m-HfO2, +1% biaxial strain in the (010) plane, other dimensions held
functional: GGA-PBE
hole mass (harmonic mean over directions): 2.311 m_e

10H-CSi [P3m1], -3.6% uniaxial strain along [0001]
functional: GGA-PBEsol
volume: 10.1 Å³/atom
expt.: unstrained CSi (P3m1): volume 10.34 Å³/atom (diffraction)

HfWCoSi2 [I-4m2], -1.5% biaxial strain in the (001) plane
functional: PET-OMat-S (machine-learned potential)
volume: 14.9 Å³/atom

GeMg2O6Sn [R3]
functional: GGA-PBE
volume: 10.7 Å³/atom

AgAlOSe [R3m]
functional: SevenNet-0 (machine-learned potential)
energy of formation: -1.10 eV/atom

Ge2MgO5Si [P3m1]
functional: r2SCAN+rVV10
volume: 13.0 Å³/atom

O6Pb2ScTa [Amm2]
functional: SevenNet-0 (machine-learned potential)
remark: without LO-TO splitting
top optical phonon: 722 cm-1
expt.: O6Pb2ScTa (Fm-3m): highest zone-centre phonon 823 cm⁻¹ (single crystal, Raman scattering)

ordered Mg0.25Zn0.75O [P3m1]
functional: HSE06@PBE
calculated band gap: 2.82 eV
expt.: Mg0.25Zn0.75O (alloy, wurtzite, P63mc): band gap 3.8 eV (film, 300 K, optical absorption)

Y2Zn17 [R-3m], +1.2% uniaxial strain along [0001]
functional: PET-OMat-S (machine-learned potential)
volume: 16.2 Å³/atom
expt.: unstrained Y2Zn17 (R-3m): volume 16.07 Å³/atom (diffraction)

CoNiRu [Cm], +2.4% biaxial strain in the (100) plane
functional: GGA-PBEsol
volume: 11.7 Å³/atom

ordered AlP0.5As0.5 [R-3m], -1% biaxial strain in the (0001) plane
functional: GGA-PBE
calculated band gap: 0.00 eV

AsBaLi [P-6m2], -2.4% biaxial strain in the (0001) plane
functional: r²SCAN
calculated smallest direct gap: 0.960 eV

TaW6 [I4/mmm]
functional: PET-MAD-S 1.6 (machine-learned potential)
volume: 16.2 Å³/atom

SiO2 [P6222], +1% uniaxial strain along [0001]
functional: CHGNet 0.3.0 (machine-learned potential)
remark: without LO-TO splitting
top optical phonon: 1131 cm-1
expt.: unstrained SiO2 (rutile (stishovite), P42/mnm): highest zone-centre phonon 967 cm⁻¹ (Raman scattering)

Al3B5N8 [Pmm2], at 1 GPa
functional: HSE06@PBE
calculated smallest direct gap: 4.927 eV

WMoRu2Co4 [Amm2], +3% biaxial strain in the (001) plane
functional: GGA-PBEsol
longest distance from Co to its first shell of neighbours: 2.699 Å
strain normal to the (001) plane: -1.997 %